{"compound": "MgCd₂ZnO₄", "space_group": "Pm, no. 6", "method": "GGA-PBEsol", "atomic volume [Å^3/atom]": 13.8}
{"compound": "cubic SrRuO₃", "space_group": "Pm-3m, no. 221", "lab value": "SrRuO3 (Pnma): volume 12.08 Å³/atom (diffraction)", "method": "CHGNet 0.3.0 (machine-learned potential)", "atomic volume [Å^3/atom]": 12.6}
{"compound": "Ge₂Si₃", "space_group": "R3m, no. 160", "system": "biaxial ε∥ = +3%, (0001) plane", "method": "PET-OMat-S (machine-learned potential)", "atomic volume [Å^3/atom]": 22.7}
{"compound": "B2 CoAl", "space_group": "Pm-3m", "system": "at 10 GPa", "method": "BLYP", "atomic volume [Å^3/atom]": 11.5}
{"compound": "ZnGeN₂", "space_group": "R3m, no. 160", "lab value": "ZnGeN2 (Pna21): volume 11.40 Å³/atom (diffraction)", "method": "r²SCAN", "atomic volume [Å^3/atom]": 11.5}
{"compound": "MnRh", "space_group": "Pm-3m, no. 221", "system": "biaxial ε∥ = +2%, (001) plane", "lab value": "unstrained MnRh (Pm-3m): volume 14.20 Å³/atom (diffraction)", "method": "MACE-MPA-0 (machine-learned potential)", "atomic volume [Å^3/atom]": 14.4}
{"compound": "Cu₇Al", "space_group": "R-3m, no. 166", "system": "biaxial ε∥ = -2.4%, (11-20) plane", "method": "PET-MAD-S 1.6 (machine-learned potential)", "atomic volume [Å^3/atom]": 11.6}
{"compound": "CuInF₄", "space_group": "C2/m, no. 12", "system": "biaxial ε∥ = -2.4%, (001) plane", "method": "DFT-LDA", "atomic volume [Å^3/atom]": 12.7}
{"compound": "Sr₃CaFe₄O₈", "space_group": "Pmmm, no. 47", "method": "PBE+U", "atomic volume [Å^3/atom]": 14.0}
{"compound": "rock-salt HgTe", "space_group": "Fm-3m, no. 225", "lab value": "HgTe (F-43m): volume 33.85 Å³/atom (diffraction)", "method": "MACE-MPA-0 (machine-learned potential)", "atomic volume [Å^3/atom]": 29.5}
{"compound": "Ti₃C₂Si MAX phase", "lab value": "volume 12.06 Å³/atom (diffraction)", "method": "r²SCAN", "atomic volume [Å^3/atom]": 12.0}
{"compound": "Hg₅Se₂Te₃", "space_group": "C2, no. 5", "system": "biaxial ε∥ = -1.5%, (001) plane", "method": "SevenNet-0 (machine-learned potential)", "atomic volume [Å^3/atom]": 34.2}
{"compound": "B2 IrAl", "space_group": "Pm-3m", "system": "at 2 GPa", "method": "MACE-MPA-0 (machine-learned potential)", "atomic volume [Å^3/atom]": 13.5}
{"compound": "MnFe₃Pt₂Pd₂", "space_group": "Pmmm, no. 47", "method": "r2SCAN+rVV10", "atomic volume [Å^3/atom]": 14.0}
{"compound": "SrPbZr₂O₆", "space_group": "I-42m, no. 121", "method": "GGA-PBEsol", "atomic volume [Å^3/atom]": 13.8}
{"compound": "ScPb2TaO6", "space_group": "Pmm2", "system": "-0.5% biaxial strain in the (001) plane", "method": "GGA-PBEsol", "atomic volume [Å^3/atom]": 13.5}